First-principles data

CaAg2GeS4 (space group I222) by r²SCAN → formation energy from the elements -0.8 eV atom⁻¹
Sr6AsN (space group C2/m) by MS-B86bl (remark: doubtful: it includes the strain energy of another functional's geometry) → formation energy from the elements -0.4 eV atom⁻¹
TiWVC3 (space group P3m1) by PBEsol → lowest Γ-point phonon frequency excluding acoustic modes (imaginary reported as negative) 119.2 cm⁻¹
MgCu2Sn (space group Fm-3m) by r²SCAN → volume per atom 16 Å^3/atom
ZrMo2SiC4 (space group P3m1) by PBEsol → density of states N(E) averaged over approximately EF ± 0.2 eV 0.336 states/eV per atom, Hill-averaged shear modulus GH 73.71 GPa, VRH-averaged elastic modulus E 197.3 GPa, elastic tensor component C11 348.9 GPa, elastic tensor component C12 221.5 GPa, elastic tensor component C13 104.1 GPa
Rb2LiIrO6 (space group Fm-3m) by r²SCAN → median optical transition energy 1.877 eV
Ag2ZnSiO4 (space group Pc), +0.5% uniaxial strain along [001] by r2SCAN+D3(BJ)-ATM → volume per atom 13 Å^3/atom; vs experiment: unstrained Ag2ZnSiO4 (Pc): volume = 12.98 Å³/atom (diffraction)
Ta2O5 (space group Cmmm) by r²SCAN (remark: without LO-TO splitting) → top zone-centre optical mode 859 cm⁻¹